Computed values

We ran r2SCAN+D3(BJ) on hexagonal Ti4AuC2S (P-6m2) and found that its theoretical band gap Eg is 0.00 eV.
When B2 TiCo (Pm-3m) is calculated with MVS, the density of electronic states g(E) within roughly 0.4 eV on either side of the Fermi level is 0.717 states/eV per atom, the spin polarization ratio near the Fermi energy is 64.52 % and the highest spin magnetic moment among all atomic sites is 1.395 μB.
We ran r2SCAN meta-GGA on TiSi2C3 (P3m1) and found that its lattice parameter a is 3.152 Å, its length of lattice vector c is 15.67 Å, its density ρ is 3.450 g/cc, its mean distance to the closest neighbouring atom is 1.916 Å, its shortest Si nearest-neighbour distance is 1.859 Å and its d_max from Si to its first coordination shell is 1.920 Å.
We ran r2SCAN+D4 on Cu2SiSe3 (Cmc21) and found that its cell volume per atom is 20.4 Å³/atom.
We ran LAK on cubic Ba2FeTaO6 (Fm-3m) (remark: not the ground state) and found that its net magnetization is 0.50 μ_B/atom.
We ran PBE0-1/3 on Cu2SiS3 (Cmc21) (-2% biaxial strain in the (001) plane) and found that its theoretical minimum direct band gap is 3.970 eV, its energy relative to the unstrained structure is 7.252 meV/atom and its half-trace of the in-plane stress tensor (compression negative) is -3.329 GPa. In the lab, unstrained Cu2SiS3 (Cc) shows a band gap of 2.56 eV (powder).
When tetragonal Mn2CoIn (P4mm) is calculated with MACE-MPA-0 (machine-learned potential), the elastic stiffness c44 is 88.50 GPa, the Hill-averaged Poisson ratio is 0.251, the longitudinal sound speed in the polycrystalline material is 4.165 km s⁻¹, the aggregate shear-wave velocity VS is 2.403 km s⁻¹ and the Debye temperature from elastic constants is 331.4 K.
We ran CHGNet 0.3.0 (machine-learned potential) on RbNiAsF6 (P3) (remark: doubtful) and found that its isotropic shear modulus μ (Hill approximation) is 8.89 GPa, its modulus of elasticity (Hill average) is 23.88 GPa, its elastic stiffness c11 is 57.92 GPa, its elastic stiffness c12 is 31.05 GPa, its elastic stiffness c13 is 17.61 GPa and its elastic stiffness c33 is 21.24 GPa.
We ran HSE06 hybrid DFT on InAlPAs (R3m) and found that its theoretical band gap Eg is 2.06 eV.
When tetragonal Pd2Ni4Zn5Cd (I4/mmm) is calculated with r2SCAN meta-GGA, the density ρ is 9.515 g/cc, the mean distance to the closest neighbouring atom is 2.520 Å, the lattice parameter a is 3.988 Å, the length of lattice vector c is 19.47 Å, the average distance between Zn and its 13 nearest neighbours is 2.687 Å and the average distance between Cd and its 13 nearest neighbours is 2.720 Å.
We ran r2SCAN meta-GGA on orthorhombic AlCoCuNi (Pmmm) and found that its bulk elastic modulus is 169 GPa.
When trigonal Zr3S2Se4 (P-3m1) is calculated with rVV10, the lowest Γ-point phonon frequency excluding acoustic modes (imaginary reported as negative) is 21.63 cm-1.
We ran MACE-MPA-0 (machine-learned potential) on rhombohedral MgCr2SnO6 (R3) and found that its isotropic shear modulus μ (Hill approximation) is 86.68 GPa, its modulus of elasticity (Hill average) is 224.5 GPa, its elastic stiffness c11 is 304.7 GPa, its elastic stiffness c12 is 138.7 GPa, its elastic stiffness c13 is 122.5 GPa and its elastic stiffness c33 is 271.9 GPa.
We ran SCAN on Ga3AlAs4 (Cm) (on the lattice of Ga3AlP4) and found that its theoretical band gap Eg is 0.33 eV. As measured, Ga0.75Al0.25As (alloy, F-43m) has a band gap of 1.81 eV (film, 300 K, direct, reflectivity).
When trigonal Mg2H2O3 (P-3m1) (-3% uniaxial strain along [11-20]) is calculated with DD-r2SCANH, the theoretical band gap Eg is 8.13 eV.
When GeBi2Se4 (R3m) is calculated with vdW-DF3-opt2, the theoretical band gap Eg is 0.21 eV.
We ran r2SCAN+D3(BJ)-ATM on tetragonal YSbV2O8 (I-4m2) and found that its cell volume per atom is 13.3 Å³/atom.
We ran r2SCAN meta-GGA on orthorhombic ReOs (Pmma) and found that its cell volume per atom is 14.3 Å³/atom.
When monoclinic ordered Cd0.25Hg0.75O (Pm) (+1% biaxial strain in the (010) plane) is calculated with DFT-LDA, the theoretical minimum direct band gap is 0.836 eV.
When orthorhombic GaAl2As3 (C222) is calculated with r2SCAN meta-GGA, the E_form is -0.57 eV atom⁻¹.
We ran r2SCAN meta-GGA on triclinic In4Ga2AsP3Sb2 (P1) and found that its cell volume per atom is 27.0 Å³/atom.
When tetragonal SrHfPdAs2 (I-4m2) (on the lattice of SrHfNiAs2) is calculated with r2SCAN meta-GGA, the lowest Γ-point phonon frequency excluding acoustic modes (imaginary reported as negative) is 78.05 cm-1.
We ran DFT-LDA on monoclinic SrSiNb2O8 (C2/m) and found that its theoretical band gap Eg is 4.16 eV.
When tetragonal SrPt2ZnIn (I-4m2) is calculated with r2SCAN meta-GGA, the intrinsic resistivity at 300 K is 11.9 μΩ cm.
We ran HSE06 hybrid DFT on monoclinic SrNi3ZnAl (P2/m) and found that its density of electronic states g(E) within roughly 0.2 eV on either side of the Fermi level is 0.412 states/eV per atom.
We ran r2SCAN+rVV10 on tetragonal Ta8Ni3C (P422) and found that its cell volume per atom is 14.7 Å³/atom.
When trigonal YTi2N3 (P-3m1) is calculated with MACE-MPA-0 (machine-learned potential), the lowest Γ-point phonon frequency excluding acoustic modes (imaginary reported as negative) is 148.4 cm-1.
We ran HSE06+D3(BJ) on trigonal Hf4ZrS6Se4 (P3m1) and found that its electron effective mass m* is 0.62 mₑ.
We ran optPBE-vdW on orthorhombic ordered Mg0.75Zn0.25O (Imm2) and found that its cell volume per atom is 11.5 Å³/atom.
When monoclinic Ba4Sr6PdPt (C2/m) is calculated with HISS, the density of electronic states g(E) within roughly 0.4 eV on either side of the Fermi level is 0.824 states/eV per atom and the energy relative to the composition-weighted average of Ba2Sr3Pd and Ba2Sr3Pt in their Immm forms is -1.295 meV/atom.
When In2S2Te (I41md) is calculated with AM05, the cell volume per atom is 32.5 Å³/atom.
When Ge7Sn (Cm) is calculated with GFN1-xTB (tight binding), the density of electronic states g(E) within roughly 0.2 eV on either side of the Fermi level is 0.026 states/eV per atom.